Simulation summary

[DFT (r2SCAN)] Ag2CuZr (space group I-4m2): volume = 17.0 Å³/atom
[WC] CuBa4 (space group Pm-3m): volume = 50.5 Å³/atom
[vdW-DF3-opt1] Sc2PBi (space group P63/mmc), at 2 GPa: volume = 21.3 Å³/atom
[DFT (LDA)] SnGe2Pb2 (space group Imm2): volume = 29.9 Å³/atom
[HSE06+D3(BJ)] HgP2 (space group P63/mmc): volume = 21.0 Å³/atom
[hybrid DFT (HSE06)] BaMoAsO6 (space group P312): volume = 14.4 Å³/atom
[DFT (LDA)] Mg4As2O (space group I4/mmm): volume = 15.9 Å³/atom
[SevenNet-0 (machine-learned potential)] La3As2Se (space group Immm): volume = 29.1 Å³/atom
[DFT (PBEsol)] La4Ag3Zn (space group P4/mmm), at 2 GPa: volume = 25.2 Å³/atom
[DFT (r2SCAN)] Ni4Sn5Ge3 (space group P-43m), +2.4% uniaxial strain along [001]: volume = 18.5 Å³/atom
[DFT (r2SCAN)] AlB3N4 (space group P-4m2): volume = 6.9 Å³/atom
[vdW-DF3-opt1] BePbZn2S4 (space group I-42m): volume = 20.3 Å³/atom
[DFT (LDA)] Sn2LiNa3O6 (space group P1): volume = 13.6 Å³/atom
[r²SCAN+SOC] PdAuZn (space group I4mm), +0.75% biaxial strain in the (001) plane: volume = 15.1 Å³/atom
[PET-OMAD-S (machine-learned potential)] alpha-SnS (space group Pnma), at 2 GPa: volume = 22.2 Å³/atom; vs expt.: SnS (Pnma) at ambient pressure: volume 24.31 Å³/atom (diffraction)
[r²SCAN+D3(BJ)] In2TeSe (space group P-6m2): volume = 32.6 Å³/atom
[DFT (PBEsol)] BiMn2S (space group R-3m): volume = 17.4 Å³/atom
[BLYP] PbCdS2 (space group P4/mmm): volume = 25.6 Å³/atom
[rVV10] H (space group Pa-3), at 4 GPa (remark: doubtful: two programs disagree under rVV10): volume = 6.2 Å³/atom
[hybrid DFT (HSE06)] YRhIn2 (space group Cmcm), -0.8% biaxial strain in the (100) plane: volume = 21.5 Å³/atom
[rVV10] Hf2TeSe3 (space group Cm): volume = 27.4 Å³/atom
[DFT (r2SCAN)] Pt2InZn (space group Pmmm): volume = 15.9 Å³/atom
[AM05] CuAu3 (space group P63/mmc): volume = 15.6 Å³/atom; vs expt.: CuAu3 (Pm-3m): volume 15.76 Å³/atom (diffraction)
[hybrid DFT (HSE06)] NiZr2As4 (space group P-4m2): volume = 17.7 Å³/atom